Q: What does r2SCAN meta-GGA give for GaScCO (R-3m) (remark: without LO-TO splitting)?
A: The top optical phonon is 663 cm-1.

Q: What does DFT (PBEsol) give for scheelite strontium tungstate (ε_[110] = +1.5%, uniaxial) (remark: without LO-TO splitting)?
A: The top optical phonon is 913 cm-1.
Experimentally, unstrained SrWO4 (I41/a) has a highest zone-centre phonon of 921 cm⁻¹ (room-temperature Raman scattering).

Task: estimate the HSE12 result for GaIr2Ti (Fm-3m) (remark: without LO-TO splitting).
Answer: top optical phonon 259 cm-1

Q: What does DFT (PBEsol) give for WCuSe2 (P63mc) (remark: without LO-TO splitting)?
A: The top optical phonon is 279 cm-1.